Calculated properties

## 8H-carborundum, under biaxial strain of -1.5% in the (0001) plane
HSE06@PBE results
computed smallest direct gap: 3.888 eV
lab value: unstrained SiC (cubic, F-43m): smallest direct gap 6.0 eV (300 K)

## Ti₂LaKO₆ (Amm2, #38), under biaxial strain of +2% in the (001) plane
hybrid DFT (HSE06) results
computed smallest direct gap: 3.574 eV

## ordered In₀.₅Ga₀.₅P (P3m1, #156)
GW (G0W0@PBE) results
computed smallest direct gap: 1.266 eV
lab value: In0.5Ga0.5P (alloy, F-43m): band gap 1.9 eV (295 K)

## BiNbCl8 (C2/m)
PBE+D3(BJ) results
computed smallest direct gap: 0.522 eV

## WSe₃ (tungsten triselenide) (P-42₁m, #113)
DFT-PBE results
computed smallest direct gap: 0.878 eV

## Li2CdGeS4 (Pmn21)
PBE0 results
computed smallest direct gap: 4.229 eV
lab value: band gap 3.1 eV (powder, diffuse reflectance)

## wurtzite gallium monophosphide, (0001) plane strained biaxially by -1.5%, remaining dimensions unchanged
GW (G0W0@PBE) results
computed smallest direct gap: 2.264 eV
lab value: GaP (P63mc): band gap 2.19 eV (nanostructure, film, 10 K, photoluminescence excitation)

## WO3 (Pm-3m), -2% uniaxial strain along [001]
HSE06@PBE results
computed smallest direct gap: 3.201 eV
lab value: unstrained WO3 (P21/c): smallest direct gap 3.5 eV (direct optical gap, photoelectrochemical)

## MgCaCl₄ (C2/m, #12), +2% [010] uniaxial strain
PBE+D3(BJ) results
computed smallest direct gap: 4.992 eV

## BeSiCTe, sheet
PBE+D3(BJ) results
computed smallest direct gap: 1.478 eV

## PtSnS₂Se₂ (P2/m, #10)
HSE06@PBE results
computed smallest direct gap: 1.075 eV

## LiAlO2 (P3m1)
DFT (LDA) results
computed smallest direct gap: 1.851 eV

## InNbO₄ (indium orthoniobate) (P-4m2, #115)
hybrid DFT (HSE06) results
computed smallest direct gap: 3.743 eV

## LuYO₃ (P-3m1, #164)
DFT-PBE results
computed smallest direct gap: 4.315 eV

## ZrS₂ (zirconium disulphide) (P-3m1, #164)
GW (G0W0@PBE) results
computed smallest direct gap: 2.365 eV

## AlScYN₃ (I4mm, #107)
DFT-PBEsol results
computed smallest direct gap: 0.432 eV

## TaHf₂ScO₈ (I-4, #82), under biaxial strain of +3% in the (001) plane
hybrid DFT (HSE06) results
computed smallest direct gap: 5.297 eV

## BGaAl₂Sb₄ (Cm, #8)
HSE06@PBE results
computed smallest direct gap: 0.689 eV

## Ga₃AlSc₂N₆ (Cm, #8), 6 GPa
HSEsol results
computed smallest direct gap: 3.066 eV

## AuIn₂Cl₃ (P-3m1, #164), 3 GPa
HSEsol results
computed smallest direct gap: 1.584 eV

## LiBiO₃ (lithium bismuthate) (R-3, #148), in the LiNbO₃ lattice
r2SCAN0 results
computed smallest direct gap: 4.199 eV
lab value: unstrained LiBiO3 (Pccn): optical gap 1.8 eV (diffuse reflectance)

## ordered Hf₀.₇₅Ti₀.₂₅O₂ (P-4m2, #115), in the Hf₃ZrO₈ lattice
GW (G0W0@PBE) results
computed smallest direct gap: 3.841 eV

## ordered Ge₀.₂₅Si₀.₇₅ (P-4m2, #115), under biaxial strain of +1.5% in the (100) plane
GW (G0W0@PBEsol) results
computed smallest direct gap: 0.977 eV

## Hf₂GeSiO₈ (Pm, #6)
HSE06@PBE results
computed smallest direct gap: 4.465 eV